Computed values

Within GGA-PBEsol, SrCu3O4 in P4/mmm is found to have a volume of 13.1 Å³ per atom.
Al3As2Sb in P3m1 (-1% biaxial strain in the (0001) plane) was studied in MS2, where its volume equals 24.6 Å³ per atom.
Ni5Zr in Cmmm, no. 65 was studied in MACE-MPA-0 (machine-learned potential), where its volume equals 12.5 Å³ per atom.
Within GGA-PBEsol, C3GeSi10 in R3m, no. 160 is found to have a volume of 15.6 Å³ per atom.
Within SCAN, Na2KSb in Fm-3m, no. 225 is found to have a volume of 28.4 Å³ per atom.
Ga6BAs7 in R3m, no. 160 was studied in GFN1-xTB (tight binding), where its volume equals 22.4 Å³ per atom.
Ga2IrSc in Cmcm, no. 63 (at 4.5 GPa) was studied in GGA-PBEsol, where its volume equals 15.9 Å³ per atom.
Within r2SCAN+SOC, Cu2MgBa in R-3m, no. 166 is found to have a volume of 24.8 Å³ per atom.
Within EAM (force field), L12 CoNi3 is found to have a volume of 11.0 Å³ per atom.
Within GGA-PBEsol, NiIrBaAs2 in I-4m2, no. 119 is found to have a volume of 20.1 Å³ per atom.
BiKF4 in P4/mmm, no. 123 was studied in SCAN, where its volume equals 16.2 Å³ per atom.
Within r2SCAN+SOC, NiAs-type scandium monotelluride in P63/mmc, no. 194 (+3% uniaxial strain along [11-20]) is found to have a volume of 26.0 Å³ per atom.
Within WC, Ti2VSiC4 in P3m1, no. 156 is found to have a volume of 11.9 Å³ per atom.
Within AM05, In3Co2Ni in P4/mmm, no. 123 is found to have a volume of 14.8 Å³ per atom.
In2AgTi2Zr in I4/mmm, no. 139 was studied in r2SCAN+SOC, where its volume equals 19.2 Å³ per atom.
Measurements on GaInO3 (P63/mmc) find a volume of 11.42 Å³/atom (diffraction). Within HSE06+D3(BJ), GaInO3 in Cmc21, no. 36 is found to have a volume of 12.2 Å³ per atom.
Within HSE12, Cu2Au3 in Immm, no. 71 is found to have a volume of 15.4 Å³ per atom.
Within optB88-vdW, Ru5NbSi4 in P4/mmm, no. 123 is found to have a volume of 13.4 Å³ per atom.
Within GGA-PBEsol, ordered In0.5Al0.5N in R-3m, no. 166 (+1.2% biaxial strain in the (0001) plane) is found to have a volume of 10.6 Å³ per atom.
CoFe2 in Cmmm, no. 65 was studied in GGA-PBEsol, where its volume equals 11.0 Å³ per atom.
ordered Sc0.75In0.25N in Pmmm, no. 47 (+1.2% biaxial strain in the (010) plane) was studied in PET-OMat-S+D3(BJ) (machine-learned potential), where its volume equals 11.8 Å³ per atom.
Within HSE, Ga3AlAg4Zr4 in Imm2, no. 44 is found to have a volume of 18.4 Å³ per atom.
AlAuZr in F-43m, no. 216 (-1% biaxial strain in the (001) plane) was studied in GGA-PBEsol, where its volume equals 20.1 Å³ per atom.
Within LDA, GaInAg in Ima2, no. 46 is found to have a volume of 19.3 Å³ per atom.